Computed values

According to r²SCAN-L, Ni3ZnC [Pm-3m] (-0.8% biaxial strain in the (001) plane) has a volume of 10.5 Å³ per atom.
According to HISS, TaW2Mo [C2/m] has a volume of 16.1 Å³ per atom.
At the r2SCAN level, hcp elemental cadmium [#194] shows a volume of 21.9 Å³ per atom. In the lab, Cd (P63/mmc) shows a volume of 21.59 Å³/atom (diffraction).
According to PBEsol, chalcopyrite-type zinc silicon diphosphide has a volume of 18.7 Å³ per atom.
According to AM05, rhombohedral rhodium(III) fluoride [#167] has a volume of 11.6 Å³ per atom. In experiments on RhF3 (R-3c), the volume is 11.64 Å³/atom (diffraction).
At the PET-MAD-S 1.6 (machine-learned potential) level, orthorhombic Zn5S2Se2Te [#44] shows a volume of 22.5 Å³ per atom.
At the WC level, tetragonal NbWRu6Si4 [#139] shows a volume of 13.3 Å³ per atom.
According to r2SCAN, ZrTaRh2 [P4/mmm] has a volume of 16.8 Å³ per atom.
At the r2SCAN level, cubic GdFe2 [#227] (remark: not the ground state) shows a volume of 16.5 Å³ per atom.
At the SevenNet-0 (machine-learned potential) level, β-tungstia [#60] shows a volume of 14.4 Å³ per atom. Experiment gives WO3 (P21/c) a volume of 13.22 Å³/atom (diffraction).
According to r2SCAN, orthorhombic BaSrSb2O4Cl2 [#38] has a volume of 20.0 Å³ per atom.
At the PBEsol level, orthorhombic ZrTaSi [#69] shows a volume of 17.1 Å³ per atom.
At the r²SCAN+rVV10 level, Ti2ZnN MAX phase (+1% biaxial strain in the (0001) plane) shows a volume of 13.1 Å³ per atom.
According to PBEsol, orthorhombic Ca2Mn4PbGe3 [#38] has a volume of 18.0 Å³ per atom.
At the r²SCAN-L level, tetragonal Nb2MoPt [#123] shows a volume of 16.9 Å³ per atom.
At the HSE12s level, orthorhombic Ti2Co2Al [#71] shows a volume of 13.3 Å³ per atom.
According to HSE06, Ta2GaC MAX phase [P63/mmc] (+2.4% biaxial strain in the (0001) plane) has a volume of 14.5 Å³ per atom.
According to PET-OMat-S (machine-learned potential), monoclinic Cu2HgGeS2Te2 [#5] (+2% biaxial strain in the (010) plane) has a volume of 25.0 Å³ per atom.
According to r²SCAN+D3(BJ)-ATM, monoclinic HgZn3S4 [#8] (at 1 GPa) has a volume of 20.5 Å³ per atom.
According to HSE12, tetragonal YSc2InN [#123] (+0.75% uniaxial strain along [110]) has a volume of 19.2 Å³ per atom.
According to CHGNet 0.3.0 (machine-learned potential), D022 VNi3 (-0.8% uniaxial strain along [001]) has a volume of 11.1 Å³ per atom. Experiment gives unstrained VNi3 (I4/mmm) a volume of 11.31 Å³/atom (diffraction).
According to LDA, monoclinic Ag2Ga2TeSe3 [#5] has a volume of 24.8 Å³ per atom.
According to rVV10, monoclinic Ge2SO3 [#8] has a volume of 14.0 Å³ per atom.
At the PET-MAD-S 1.6 (machine-learned potential) level, Cs2InGaSe4 [C2] shows a volume of 36.4 Å³ per atom.
According to r2SCAN, In4NPAs2 [R3m] has a volume of 24.4 Å³ per atom.
According to r2SCAN, ZrRhAl5 [P4/mmm] has a volume of 16.9 Å³ per atom.
At the PBEsol level, trigonal MgCdSTe [#156] (+1% uniaxial strain along [0001]) shows a volume of 28.6 Å³ per atom.
According to PBEsol, trigonal Ta2WTi2C5 [#156] has a volume of 10.8 Å³ per atom.
According to PBEsol, hexagonal AuAg3 [#194] has a volume of 16.8 Å³ per atom.
At the r2SCAN level, HgZn3Te4 [R3m] shows a volume of 30.2 Å³ per atom.
According to PBEsol, Li2BaCaSb2 [P-3m1] (remark: doubtful: it relaxed to a cell whose proportions differ from the given one's by over 8%) has a volume of 26.9 Å³ per atom.
According to r2SCAN, monoclinic GaAl2BP4 [#6] has a volume of 18.0 Å³ per atom.